Sr3Ga2SnGe (space group Imm2) / HSE06 hybrid DFT / atomic volume: 29.5 Å3/atom
CoB (space group Pnma, #62) / rVV10 / atomic volume: 7.8 Å3/atom [measured: volume = 7.86 Å³/atom (diffraction)]
Pd2AuNi5 (space group Cmmm, #65) / r2SCAN meta-GGA / atomic volume: 12.7 Å3/atom
Ni3Mo3AlTi5 (space group Cmm2, #35) / SG4 / atomic volume: 14.1 Å3/atom
AlAgTe2 (space group Pmn2_1, #31), -1.6% biaxial strain in the (100) plane / DFT (PBEsol) / atomic volume: 29.7 Å3/atom [measured: unstrained AlAgTe2 (I-42d): volume = 29.31 Å³/atom (diffraction)]
TaAlCu4 (space group F-43m) / r2SCAN meta-GGA / atomic volume: 13.1 Å3/atom
Ca2RbCsAsSb (space group P4mm, #99) / DFT (PBEsol) / atomic volume: 37.8 Å3/atom
SrCaSb2O4Cl2 (space group Amm2) / HSE06 hybrid DFT / atomic volume: 18.2 Å3/atom
ZrCdSeO6 (space group P312, #149) / B1WC / atomic volume: 12.2 Å3/atom
PdAu2Cr (space group P4/mmm, #123) / r2SCAN meta-GGA / atomic volume: 16.2 Å3/atom
Pd3In (space group R-3m) / optPBE-vdW / atomic volume: 16.7 Å3/atom
Pb4GeSe3Te2 (space group R3m, #160) / GFN1-xTB (tight binding) / atomic volume: 27.0 Å3/atom
ScGa6AlN8 (space group P-42m) / r2SCAN+SOC / atomic volume: 11.6 Å3/atom
VTaGe (space group Fmmm, #69) / HSE06 hybrid DFT / atomic volume: 15.5 Å3/atom
GaCuPdIr (space group F-43m, #216), -1% biaxial strain in the (001) plane / HSEsol+SOC / atomic volume: 13.1 Å3/atom
C15 Co2La / DFT (PBEsol) / atomic volume: 15.2 Å3/atom
Sb2CrO2S3 (space group I4/mmm, #139) / DFT (PBEsol) / atomic volume: 15.6 Å3/atom
GaCu2Rh (space group P4/mmm, #123) / HSE06 hybrid DFT / atomic volume: 12.9 Å3/atom
beta-Si3N4 (space group P6_3/m, #176), -0.75% uniaxial strain along [11-20] / MACE-MPA-0 (machine-learned potential) / atomic volume: 10.5 Å3/atom [measured: unstrained Si3N4 (P63/m): volume = 10.39 Å³/atom (200 K, diffraction)]
In3AlZn2Ti6 (space group I4mm, #107) / r2SCAN+D3(BJ)+SOC / atomic volume: 16.9 Å3/atom
NaIBr6 (space group R-3, #148) / DFT (PBEsol) / atomic volume: 32.0 Å3/atom
SrMg2S3 (space group P-3m1) / optB88-vdW / atomic volume: 21.1 Å3/atom
Sn5GeSi3C (space group Cm, #8) / SOGGA / atomic volume: 24.3 Å3/atom
LuCaSeS (space group R3m, #160) / r2SCAN meta-GGA / atomic volume: 22.3 Å3/atom
AlPd2Mg2 (space group Immm, #71) / r2SCAN+SOC / atomic volume: 17.3 Å3/atom
Ti2MoNi (space group P4/mmm) / r2SCAN meta-GGA / atomic volume: 14.6 Å3/atom
ZnCuNiSr (space group R3m, #160) / PET-OMat-S (machine-learned potential) / atomic volume: 20.4 Å3/atom
AlGaCuZr (space group Pmmm, #47) / PET-OMAD-S (machine-learned potential) / atomic volume: 15.8 Å3/atom
Cu3Ti2 (space group C2/m, #12) / HSEsol / atomic volume: 13.4 Å3/atom [measured: Cu3Ti2 (I4/mmm): volume = 13.77 Å³/atom (diffraction)]
SiSSe (space group Ima2) / HSE06+D3 / atomic volume: 28.3 Å3/atom
PbSnGe3Si3 (space group Pm, #6), -1% biaxial strain in the (001) plane / r2SCAN meta-GGA / atomic volume: 24.6 Å3/atom
BiAlCaO (space group P6_3mc, #186) / DFT (PBEsol) / atomic volume: 22.2 Å3/atom